r²SCAN+U+rVV10 run on monoclinic WMoBr₄Cl₂ (C2/m, monoclinic) finished: total magnetic moment per atom = 0.00 μB per atom
GGA-PBE run on tetragonal BaHoFe₂O₅ (P4/mmm, tetragonal) finished: volume per atom = 12.8 Å3/atom [measured: volume = 12.95 Å³/atom (diffraction)]
r²SCAN run on orthorhombic RbCrH₂S (Cmcm, orthorhombic) finished: total magnetic moment per atom = 0.00 μB per atom
HSE run on orthorhombic ordered InI₀.₅Br₀.₅ (Amm2, orthorhombic) finished: theoretical E_g (direct) = 1.58 eV
r²SCAN run on monoclinic CaBiF₇ (P2₁/m, monoclinic) finished: enthalpy of formation = -2.73 eV atom⁻¹
r²SCAN+rVV10 run on tetragonal CsGa₃As₂S₂ (I4̄m2, tetragonal) finished: enthalpy of formation = -0.80 eV atom⁻¹
r²SCAN run on hexagonal Zr₅Rh₃ (P6₃/mcm, hexagonal) finished: enthalpy of formation = -0.64 eV atom⁻¹
r²SCAN run on orthorhombic Ta₂NiP (Pnma, orthorhombic) finished: theoretical bandgap = 0.00 eV
r²SCAN+rVV10 run on trigonal Cs₂CaYBr₆ (P3̄m1, trigonal) finished: volume per atom = 35.4 Å3/atom
G₀W₀@r²SCAN, before the exciton run on Li2BeF4 (R-3) finished: theoretical G0W0 band gap without excitonic effects = 13.29 eV
GGA-PBE run on cubic TbOsGa₃ (Pm3̄m, cubic) finished: volume per atom = 17.9 Å3/atom [measured: volume = 17.54 Å³/atom (diffraction)]
r²SCAN+rVV10 run on trigonal TlIrTe₂ (P3̄m1, trigonal) finished: theoretical bandgap = 0.00 eV